CsAuBi (Imma)
functional: HSE06
calculated electronic band gap: 0.00 eV

Cs4Na2Tl2Pb7 (P1)
functional: HSE06
calculated electronic band gap: 0.72 eV

Ag2VO4 (P-1)
functional: HSE06
calculated electronic band gap: 0.47 eV

Sr2BeN2 (I4/mmm)
functional: HSE06
calculated electronic band gap: 1.83 eV

BaZn4SiAs2 (P4/mmm)
functional: r2SCAN
calculated electronic band gap: 0.00 eV

LiSn2As2 (P-3m1)
functional: r2SCAN
calculated electronic band gap: 0.00 eV

LiOH·2H2O (Ama2)
functional: HSE06
calculated electronic band gap: 6.56 eV

NaAu(IO3)4 (P1)
functional: HSE06
calculated electronic band gap: 3.60 eV
experiment: band gap 2.6 eV

Li2CuN (Cmcm)
functional: HSE06
calculated electronic band gap: 0.70 eV

As2S (P-1)
functional: r2SCAN+rVV10
calculated electronic band gap: 0.50 eV

Pr2CuSb4 (P-4m2)
functional: PBEsol
remark: 4f levels left out
calculated electronic band gap: 0.00 eV

CoAlO2(OH)2 (Pmc21)
functional: HSE06
calculated electronic band gap: 3.57 eV